Simulation summary

YScSi2O7 [C2, no. 5], -0.8% biaxial strain in the (100) plane; DFT-PBEsol; a-axis length 6.729 Å; lattice constant b 8.600 Å; cell length c 4.666 Å; calculated density 3.788 g/cm³; mean NN distance 1.733 Å; shortest Si–neighbor distance in the first coordination shell 1.635 Å
InAlO3 [R-3c, no. 167]; DFT-PBEsol; c13 95.46 GPa; c33 304.4 GPa; c44 93.05 GPa; ν_VRH 0.328; longitudinal sound velocity v_l (polycrystalline) 6.867 km s⁻¹; polycrystalline shear wave velocity 3.474 km s⁻¹
wurtzite gallium arsenide, -2% biaxial strain in the (10-10) plane; DFT-PBEsol (remark: without LO-TO splitting); highest optical phonon frequency at Γ 273 cm^-1; vs experiment: GaAs (P63mc): highest zone-centre phonon = 267 cm⁻¹ (nanostructure, Raman scattering at room temperature)
SrMnSbF [P4/nmm], +0.75% biaxial strain in the (001) plane; DFT-r2SCAN; largest atomic spin magnetic moment 4.109 μ_B; strain energy 0.535 meV atom⁻¹; mean in-plane stress (negative in compression) 0.582 GPa